Calculated properties

With PBE, we obtain for GdBi₂O₄Cl [P4/mmm, #123] a calculated band gap of 1.22 eV. Experiment gives it a band gap of 2.34 eV (powder, diffuse reflectance). Calculations on silver aluminium oxide [Pna2₁, #33] with r²SCAN+rVV10 yield a net magnetization of 0.00 Bohr magnetons per atom. Calculations on rubidium germanium triiodide [Pnma, #62] with r²SCAN+rVV10 yield a net magnetization of 0.00 Bohr magnetons per atom. With r²SCAN+U+rVV10, we obtain for Sr₂FeO₄ [Cmce, #64] a formation energy from the elements of -2.54 eV atom⁻¹.